Simulation summary

formula  symmetry  case  lab value  theory  remark  result
GaCuAsCl  #9  -  -  PBE  -  minimum optical phonon frequency ω_min at the Γ point (imaginary modes negative) 54.06 1/cm
(112̄0) Al₅P₂As₃ surface  #160  4.0 Å film  -  PBE  -  surface energy 0.60 J/m²
Ga₅P₄As  #82  -  -  PET-OMat-S+D3(BJ) (machine-learned potential)  -  mean atomic volume 20.7 A^3/atom
Pt₂SnSe₆  #12  -  -  PBE+D3(BJ)  -  mean atomic volume 22.8 A^3/atom
PbSnS2  Pmc21  (110) surface, 11.9 Å film  -  MACE-MPA-0 (machine-learned potential)  -  surface energy 0.15 J/m²
(001) rock-salt vanadium monocarbide surface  -  4.2 Å film  VC (Fm-3m): work function = 3.85 eV (298 K)  PBEsol  -  E_vac − E_F 4.03 eV
(0001) hexagonal lanthana surface  #164  12.4 Å film  -  revPBE  doubtful: it includes the strain energy of another functional's geometry  surface energy 0.49 J/m²
CaHfNP  R3m  (11-20) surface, 7.0 Å film  -  LDA  doubtful: it includes the strain energy of another functional's geometry  surface energy 1.38 J/m²
(112̄0) hexagonal cesium magnesium trichloride surface  #194  14.9 Å film  bulk CsMgCl3 (P63/mmc): band gap = 8.5 eV  PBE+D4  -  computed E_g^dir 4.693 eV
Cd₂CaSr  #225  -  -  PBE  -  calculated density 4.708 g cm⁻³; mean distance to the closest neighbouring atom 3.431 Å; lattice parameter a 7.923 Å; average distance between Sr and its 8 nearest neighbours 3.431 Å; average distance between Ca and its 8 nearest neighbours 3.431 Å
antimony(III) telluride (Sb₂Te₃)  #166  two-dimensional (2D) nanosheet, 2 layers  -  LDA  -  cleaving energy 0.33 J/m²
calcite-type GaBO3  R-3c  neutral B vacancy, 40-atom cell  -  PBE  -  total spin moment per cell 3 μ_B; largest on-site spin moment 0.703 μ_B
TiHfN₂  #59  Zr_Ti, 1 in 8  -  PBE  -  N(E) within ~0.4 eV of E_F 0.340 states/eV per atom
WSTe  R3m  sheet, 2 layers  -  HSE06@PBE  doubtful  electron affinity 2.76 eV
nickel monosilicide (NiSi)  -  (001) slab, about 8 Å thick, with Ge for the outermost Si  -  PBE  -  E_vac − E_F 4.51 eV
ZnMgH₃F  #8  -  -  PET-MAD-S 1.6 (machine-learned potential)  -  formation energy -0.81 eV atom⁻¹
cubic spinel germanium(IV) nitride  -  C_N, 1 in 16  -  MACE-MPA-0 (machine-learned potential)  -  substitution energy 2.25 eV
YSc2N3  Immm  (010) surface, 4.6 Å film  -  LDA  -  electron affinity 3.05 eV
Mg₂SeTe  #187  -  -  PBE  -  highest Γ-point phonon frequency of the simulation cell 329.5 1/cm
In3PAs2  P3m1  (11-20) surface, 6.5 Å film  -  PBE  -  mean distance to the closest neighbouring atom 2.612 Å; distance between the top and bottom atomic planes of the slab 4.896 Å; minimum nearest-neighbour distance 2.541 Å
ZnTa₂S₄  #164  Cd_Zn, 1 in 4  -  PBE+D3(BJ)  -  N(E) within ~0.4 eV of E_F 0.265 states/eV per atom
(112̄0) Sn₂SSe surface  #166  8.4 Å film  -  PBE  -  ionization energy 4.61 eV
Hf₄C₃N  #221  B_C, 1 in 12  -  PET-OMat-S (machine-learned potential)  -  substitution energy 1.07 eV
wurtzite AlAs  P63mc  (10-10) surface, 13.9 Å film  AlAs (F-43m): electron affinity = 3.5 eV (300 K)  HSE06  -  electron affinity 3.60 eV
(101̄0) CrMo₃N₄ surface  #164  7.3 Å film  -  PBEsol  doubtful  surface energy 2.35 J/m²
WMoZn₆N₈  #6  -  -  SevenNet-l3i5 (machine-learned potential)  -  polycrystalline shear modulus in the Voigt-Reuss-Hill approximation 39.42 GPa; Young's modulus E in the Hill approximation 107.1 GPa; highest Γ-point phonon frequency of the simulation cell 794.6 1/cm; E_mix (ref. Zn₃MoN₄ and Zn₃WN₄, both Pmn21) -0.561 meV/atom; polycrystalline Poisson's ratio ν (Hill average) 0.358; v_L (polycrystal) 5.251 km/s
nickel(II) oxide (NiO)  #166  V_O⁰, 28-atom cell, O-rich  -  PBE  doubtful: it includes the strain energy of another functional's geometry  formation energy E_f 2.25 eV
CdYCsN₂  #16  -  -  optB88-vdW  -  conduction-band effective mass 0.30 m₀
(010) AlGa₃N₄ surface  #8  6.3 Å film  -  LDA  -  ionization energy 6.23 eV
ScBi2AlO6  R3  -  -  MACE-MPA-0+D3(BJ) (machine-learned potential)  -  formation energy -2.46 eV atom⁻¹
NbS2  R-3m  sheet, 4 layers  -  PBE+D3(BJ)  -  cleaving energy 0.54 J/m²
ZnCdSSe  #156  -  -  PBEsol  -  lattice parameter a 4.009 Å; cell parameter along the c axis 6.716 Å